According to LDA, moganite (SiO$_2$) (+3% biaxial strain in the (100) plane) has a cell volume per atom of 12.8 Å3/atom. Experiment gives unstrained SiO2 (C2/c) a volume of 12.67 Å³/atom (298 K, diffraction).
According to HSE06, B2 Mo1 Ti2 (space group P4/mbm, #127) has a cell volume per atom of 11.3 Å3/atom.
According to MACE-MPA-0+D3(BJ) (machine-learned potential), rutile TiO2 (space group P42/mnm) has a cell volume per atom of 10.5 Å3/atom. When TiO2 (P42/mnm) is measured, the volume is 10.41 Å³/atom (diffraction).
At the LAK level, MgRh3B (space group Pm-3m) shows a cell volume per atom of 14.1 Å3/atom.
At the EAM (force field) level, Al1 Pd1 Ti1 (space group P6$_3$/mmc, #194) shows a cell volume per atom of 17.0 Å3/atom.
At the MACE-MPA-0 (machine-learned potential) level, Mn3Sn (space group Fm-3m) (remark: not the ground state) shows a cell volume per atom of 14.2 Å3/atom. In experiments on Mn3Sn (P63/mmc), the volume is 15.77 Å³/atom (diffraction).
According to HSE06, Hf1 Mg1 Pt2 Sr1 (space group I$\bar{4}$m2, #119) has a cell volume per atom of 22.6 Å3/atom.
At the PET-OMat-S (machine-learned potential) level, ordered Al$_{0.5}$In$_{0.5}$GaNAs (space group Pm, #6) shows a cell volume per atom of 17.9 Å3/atom.